| crystal | symmetry | system | observed | theory | remark | result |
|---|---|---|---|---|---|---|
| ScBi2SbTe6 | Cm | - | - | PET-MAD-S 1.6+D3(BJ) (machine-learned potential) | without LO-TO splitting | highest optical phonon frequency at Γ 212 cm-1 |
| Ca<sub>2</sub>Bi | I4/mmm | - | volume 30.71 Å³/atom (diffraction) | PET-OMat-S (machine-learned potential) | - | V/N 33.8 Å³ per atom |
| bismuth phosphate (BiPO<sub>4</sub>) | Cmcm | (001)-oriented surface, thickness t = 10.8 Å | - | HSE06@PBE | - | theoretical lowest direct bandgap 5.417 eV |
| BaIr<sub>2</sub>P<sub>2</sub> | I4/mmm | Se<sub>P</sub> defect, on 1 of 10 sublattice sites | - | r²SCAN | doubtful: it includes the strain energy of another functional's geometry | substitution energy E<sub>sub</sub> 0.79 eV |
| RuNi | P4/mmm | - | - | PBE | - | a-axis lattice constant 2.594 Å; cell parameter along the c axis 3.680 Å; D<sub>calc</sub> 10.71 g/cc; average nearest-neighbor distance 2.594 Å; shortest interatomic distance 2.594 Å |
| YSc<sub>2</sub>InN<sub>4</sub> | P2/m | - | - | PBEsol | - | V/N 12.3 Å³ per atom |
| alpha-quartz SiO2 | P3221 | (0001) surface, 9.2 Å film | SiO2 (quartz, P3121): mean surface energy 0.78 J/m² (powder) | LAK | doubtful: it includes the strain energy of another functional's geometry | surface energy γ 2.51 J/m^2 |
| zinc-blende cadmium sulfide (110) | F-43m | thickness t = 4.1 Å | - | PBE | - | average nearest-neighbor distance 2.481 Å; extent of the slab's atomic coordinates along the surface normal 2.433 Å; shortest interatomic distance 2.481 Å |
| Ti2PtPdSi2 | Pmn21 | (100) surface, 3.8 Å film | - | PBEsol | - | E<sub>vac</sub> − E<sub>CBM</sub> 4.38 eV |
| Ba<sub>2</sub>SnTiO<sub>6</sub> | Fm-3m | - | - | PBE | - | V/N 13.7 Å³ per atom |
| ZrOSe (100) | P4/nmm | thickness t = 9.1 Å | - | r²SCAN | - | average nearest-neighbor distance 2.358 Å; extent of the slab's atomic coordinates along the surface normal 8.613 Å; shortest interatomic distance 2.028 Å |
| MgSn<sub>3</sub>O<sub>4</sub> | - | 2D sheet | - | PBEsol | - | theoretical band gap 2.56 eV |